Calculated properties

DFT-r2SCAN predicts that Ba4HfZrTi2O12 (space group Amm2) (+1% biaxial strain parallel to (100)) has a calculated smallest direct gap of 2.803 eV.
GLLB-SC gives Ga3AlO6 (space group Cm) (uniaxially strained by +0.75% along [001]) a calculated smallest direct gap of 4.899 eV. Experimentally, Al0.5Ga1.5O3 (alloy, monoclinic beta, C2/m) has a band gap of 5.15 eV (film, XPS energy loss onset).
DFT-PBE gives zinc monosulfide (ZnS) (space group P3m1) a calculated smallest direct gap of 2.017 eV. Experiment gives ZnS (β, zincblende, F-43m) a band gap of 3.84 eV.
PBE0@PBE gives SnGeSiN4 (space group Cm) (-0.5% biaxial strain parallel to (001)) a calculated smallest direct gap of 3.033 eV.
HSE06@PBE gives Al3As2P (space group Cmc21) a calculated smallest direct gap of 2.712 eV.
HSE06@PBE predicts that ZrWO5 (space group I4mm) has a calculated smallest direct gap of 3.168 eV.
DFT-r2SCAN predicts that K2TaSbO6 (space group P4/mmm) (uniaxially strained by +2% along [110]) has a calculated smallest direct gap of 1.834 eV.
HSE06@PBE gives rock-salt BaSe (space group Fm-3m) (+1.5% biaxial strain in the (001) plane) a calculated smallest direct gap of 2.990 eV. In the lab, unstrained BaSe (NaCl type, Fm-3m) shows a smallest direct gap of 3.66 eV (single crystal, 2 K, direct gap at X point).
PBE0 gives WSTe (space group P-3m1) (-1.5% biaxial strain parallel to (0001)) a calculated smallest direct gap of 2.719 eV.
PBE0 predicts that a sheet of WMoTe4 has a calculated smallest direct gap of 2.171 eV.
PBEsol+D3(BJ) predicts that Mg2Zn2S3Se (space group P3m1) (+1.6% biaxial strain in the (0001) plane, other dimensions held) has a calculated smallest direct gap of 1.729 eV.
GW (G0W0@PBE) gives HfGeSi2O8 (space group Cmm2) a calculated smallest direct gap of 4.890 eV.
DFT-PBEsol gives InAl4N5 (space group R-3m) a calculated smallest direct gap of 3.229 eV. Experimentally, Al0.8In0.2N (alloy, P63mc) has a band gap of 4.44 eV (film, in the basal plane, 300 K, spectroscopic ellipsometry).
PBE0@PBE predicts that Ge4S2SeTe (space group Pm) has a calculated smallest direct gap of 1.812 eV.
DFT-PBE predicts that Pb2HfTiO6 (space group Fm-3m) has a calculated smallest direct gap of 2.530 eV.
rSCAN predicts that AlTiNbO6 (space group P42nm) (+3% uniaxial strain along [110], other dimensions held) has a calculated smallest direct gap of 2.366 eV.
GW (G0W0@PBE) gives hexagonal gallium mononitride (+1% biaxial strain parallel to (0001)) a calculated smallest direct gap of 2.656 eV. Experimentally, unstrained GaN (2H, P63mc) has a band gap of 3.44 eV (direct).
DFT-r2SCAN predicts that InBN2 (space group Cm) (uniaxially strained by +3% along [010]) has a calculated smallest direct gap of 0.777 eV.
PBE+D3 predicts that AlBNP (space group P-6m2) has a calculated smallest direct gap of 0.935 eV.
HSE06@PBE predicts that magnesium germanium nitride (MgGeN2) (space group R-3m) has a calculated smallest direct gap of 4.110 eV. As measured, MgGeN2 (Pna21) has a band gap of 4.28 eV (film, optical transmittance).
DFT-PBEsol gives WMoO6 (space group Pmm2) (strained +1.12% in shear between [010] and [100]) a calculated smallest direct gap of 0.565 eV.
WC predicts that CuPt-type InAlP2 (pressurized to 0.5 GPa) has a calculated smallest direct gap of 1.553 eV. In the lab, Al0.5In0.5P (alloy, F-43m) shows a smallest direct gap of 2.61 eV (film, 6e+17 carriers per cm³, p-type cladding layer in laser structure, photoreflectance).
DFT-PBE predicts that CsInCl2 (space group Cmcm) (in the CsAgCl2 lattice) has a calculated smallest direct gap of 1.471 eV.
DFT-PBE predicts that LuTaO4 (space group Pc) has a calculated smallest direct gap of 3.647 eV.
DFT-PBE predicts that Al2ScInN4 (space group I-4m2) has a calculated smallest direct gap of 1.872 eV.
GLLB-SC gives Cd3Zn3STe5 (space group Cm) (-1.5% biaxial strain parallel to (001)) a calculated smallest direct gap of 1.312 eV.
DFT (LDA) predicts that a sheet of Bi2S3 has a calculated smallest direct gap of 1.391 eV.
DFT-PBEsol predicts that Li2ClBr (space group P3m1) (+1% biaxial strain parallel to (0001)) has a calculated smallest direct gap of 5.062 eV.
TASK predicts that Ge4SSe3 (space group Pm) (-3% equibiaxial strain in (001), other strain components zero) has a calculated smallest direct gap of 1.026 eV.
PBEsol0 predicts that La2Br3I3 (space group P-6) has a calculated smallest direct gap of 4.408 eV.
PBE+D3(BJ) predicts that diantimony triselenide (Sb2Se3) (space group Pnma) (uniaxial strain ∥ [010]: +3%, transverse dimensions constant) has a calculated smallest direct gap of 0.758 eV. As measured, unstrained Sb2Se3 (orthorhombic, Pnma) has a smallest direct gap of 1.17 eV (298 K).
optB88-vdW gives NaLiH2S2 (space group Pccm) a calculated smallest direct gap of 3.386 eV.